Calculated properties

[PBE+D2] MgO [Fm-3m], (001) surface, 6.3 Å film: electron affinity (EA) = 1.72 eV [measured: MgO (rocksalt, Fm-3m): electron affinity 0.85 eV (300 K)]
[GGA-PBEsol] L12 MgAg₃, (111) surface plane, t_film = 7.1 Å: surface energy γ = 1.00 J/m2
[MS2] As1 B4 N3 [Pmm2, orthorhombic], Ge_B (next to 4 N), 12.5% Ge-doped: DOS within ~0.4 eV of EF = 0.116 states/eV per atom
[GGA-PBE] Al4 Li5 [P-3m1, trigonal], (11-20) surface plane, t_film = 6.7 Å: DOS within ~0.2 eV of EF = 0.415 states/eV per atom
[r2SCAN meta-GGA] fluorite-type CoSi₂ [Fm-3m, cubic], (111) surface plane, t_film = 12.4 Å: total DOS at the Fermi energy = 0.540 states/eV per atom
[GGA-PBE] Pd2 Sb2 Y1 [P4/nmm, tetragonal], (100) surface plane, t_film = 8.9 Å: vacuum work function = 4.08 eV
[RPBE] Cu3 Ni2 [R-3m, rhombohedral], (10-11) surface plane, t_film = 8.7 Å: vacuum work function = 4.14 eV
[GGA-PBEsol] Cr1 Fe1 Nb2 [P4/mmm, tetragonal], (110) surface plane, t_film = 6.5 Å: magnetization M = 0.44 μB per atom
[GGA-PBEsol] Ge1 O4 Si1 [C222₁, orthorhombic], (110) surface plane, t_film = 5.0 Å: valence band maximum below the vacuum level = 8.46 eV
[PBE+D3(BJ)] As2 Br1 Hf2 I1 [Pmm2, orthorhombic], two-dimensional crystal, 2 layers thick: cleaving energy = 0.34 J/m2
[RPBE+D3] As4 I3 P3 [Cm, monoclinic], two-dimensional crystal, 1-layer: computed minimum vertical band gap = 0.365 eV
[PET-OMat-S (machine-learned potential)] Fe1 Li1 S1 Se1 [P3m1, trigonal]: elastic stiffness constant C44 = 5.78 GPa, Poisson's ratio (Voigt–Reuss–Hill average) = 0.406, aggregate compressional wave velocity VP = 3.228 km s⁻¹, polycrystalline transverse sound velocity = 1.287 km s⁻¹, Debye temperature (elastic) = 157.4 K
[WC] cubic perovskite BaZrO₃: GH = 100.8 GPa, E_VRH = 250.0 GPa, elastic stiffness constant C11 = 322.9 GPa, elastic stiffness constant C12 = 79.02 GPa, elastic stiffness constant C44 = 88.72 GPa, Poisson's ratio (Voigt–Reuss–Hill average) = 0.240 [measured: shear modulus 103 GPa (cubic perovskite), Young's modulus 243 GPa, Poisson's ratio 0.31]
[GGA-PBE] Ge1 Si3 Sn2 [P3m1, trigonal], Si_Ge[0], simulation box of 24 atoms: mean outward relaxation of the nearest neighbours around the defect = -0.037 Å, maximum atomic displacement in the host lattice = 0.048 Å
[GGA-PBEsol] Ba1 Cl1 P1 [Cc, monoclinic], (010) surface plane, t_film = 4.7 Å: surface energy γ = 0.20 J/m2
[GGA-PBEsol] C2 Si1 Zr1 [P6₃mc, hexagonal], (10-10) surface plane, t_film = 11.5 Å: surface energy γ = 1.16 J/m2
[HSE06@PBE] ε-InSe [P-6m2], sheet, 2 layers: computed minimum vertical band gap = 1.678 eV [measured: InSe (P-6m2): optical gap 1.9 eV (film, 2 layers, 300 K, photoluminescence)]
[r2SCAN meta-GGA] Cd2HgZn2S5 [R3m], (11-20) surface, 4.0 Å film: valence band maximum below the vacuum level = 6.17 eV
[GGA-PBEsol] beta-Ge3N4 [P63/m], (0001) surface, 6.2 Å film: valence band maximum below the vacuum level = 6.27 eV
[HSE06@PBE] Cd3 S1 Se2 [Imm2, orthorhombic], (010) surface plane, t_film = 6.4 Å: electron affinity (EA) = 3.88 eV
[PBE0@PBE] Br3 Sb1 [R-3, rhombohedral], two-dimensional crystal, 4 layers thick: valence band maximum below the vacuum level = 7.52 eV
[GGA-PBEsol] Hf1 Si4 Ti1 [F222, orthorhombic]: unit-cell parameter a = 4.889 Å, unit-cell edge length b = 8.369 Å, unit-cell edge length c = 8.689 Å
[r2SCAN+D3(BJ)] Hf1 S1 Se3 Sn1 [P3m1, trigonal], Te_S, 1-in-4 replacement: computed widest band gap in the vicinity of the Fermi level = 0.703 eV, computed occupied-unoccupied gap = 0.703 eV
[GGA-PBEsol] C1 Na4 Se2 Si1 Zn4 [I4mm, tetragonal]: computed band-gap energy = 0.87 eV
[TPSS] Au1 Cu1 Sn2 [R3, rhombohedral]: DOS within ~0.4 eV of EF = 0.350 states/eV per atom
[GGA-PBE] Mo1 Ni1 Ti1 W1 [F-43m, cubic], (110) surface plane, t_film = 6.6 Å: vacuum work function = 4.57 eV
[r2SCAN meta-GGA] Ni1 Ru1 Si4 [P4/mmm, tetragonal]: DOS within ~0.4 eV of EF = 0.334 states/eV per atom
[r2SCAN meta-GGA] Ge1 Hf1 O4 [C2/c, monoclinic], hafnium-site vanadium, 1-in-4 replacement (remark: doubtful: it includes the strain energy of another functional's geometry): substitution energy = 5.40 eV
[DFT-LDA] Ag1 Mg1 [R-3m, rhombohedral]: DOS within ~0.2 eV of EF = 0.316 states/eV per atom
[PBE+D3(BJ)] As1 Ga3 P2 [Cm, monoclinic], (010) surface plane, t_film = 5.8 Å: computed band-gap energy = 0.38 eV
[r2SCAN meta-GGA] Mo1 S2 Se2 Te2 W2, two-dimensional crystal: effective mass of electrons = 0.39 m0
[HSE06@PBE] CdI2-type GeI2 [P-3m1], sheet, 1 layer: computed band-gap energy = 2.87 eV [measured: bulk GeI2 (P-3m1): band gap 2.59 eV (optical measurement)]